At the r²SCAN level, fluorite-type LaH2 (Fm-3m) (+3% biaxial strain in the (001) plane) shows an intrinsic resistivity at 300 K of 23.9 μΩ cm. As measured, unstrained LaH2 (Fm-3m) has a resistivity of 30 μΩ cm (295 K).
At the GGA-PBEsol level, beta′-ZnCu (remark: doubtful) shows an intrinsic resistivity at 300 K of 4.4 μΩ cm. Experimentally, it has a resistivity of 5 μΩ cm.
At the GGA-PBEsol level, HfRh3 (Pm-3m) (-3.6% biaxial strain in the (001) plane, other dimensions held) shows an intrinsic resistivity at 300 K of 8.1 μΩ cm.
At the GGA-PBEsol level, NaCl-type HfC shows an intrinsic resistivity at 300 K of 13.5 μΩ cm. Experiment gives it a resistivity of 39 μΩ cm (298 K).
According to GGA-PBEsol, HfTaCN (P3m1, #156) has an intrinsic resistivity at 300 K of 23.0 μΩ cm.
At the r²SCAN level, CsCl-type RhAl (external pressure of 4.5 GPa) shows an intrinsic resistivity at 300 K of 3.9 μΩ cm.
According to GGA-PBEsol, TiAl (P-3m1, #164) ((4+4) SL) has an intrinsic resistivity at 300 K of 47.8 μΩ cm. Measurements on TiAl (phase not stated) find a resistivity of 48.5 μΩ cm (fused sample).
According to GGA-PBEsol, AgLi (I41/amd, #141) (using the AgAl cell parameters) has an intrinsic resistivity at 300 K of 6.9 μΩ cm.
According to r²SCAN, Ta2NbCN2 (Amm2, #38) has an intrinsic resistivity at 300 K of 24.5 μΩ cm.
At the r²SCAN level, delta-NbH2 shows an intrinsic resistivity at 300 K of 13.2 μΩ cm.
At the r²SCAN level, TiTaCN (P3m1, #156) (using the ZrTaCN cell parameters) shows an intrinsic resistivity at 300 K of 52.1 μΩ cm.
At the GGA-PBEsol level, HfTiN (Pmn21, #31) shows an intrinsic resistivity at 300 K of 29.8 μΩ cm.